According to r²SCAN, LaZn2Al2 in I4/mmm has a lattice constant a of 4.249 Å, a lattice constant c of 10.94 Å, a density of 5.440 g/cm³ and a mean distance to the nearest neighbour of 2.683 Å. When it is measured, a = 4.292, c = 11.015 Å (diffraction).
At the GGA-PBEsol level, BaAlGaSe4 in Ama2 (remark: without LO-TO splitting) shows a top optical phonon of 384 cm⁻¹.
According to HISS, Ga5SbAs4 in I-4 has a bulk modulus of 75 GPa.
At the r2SCAN+D3(BJ) level, ZrS2 in R-3m ((0001) biaxial strain, ε = +0.5%) shows a volume of 23 Å³ per atom.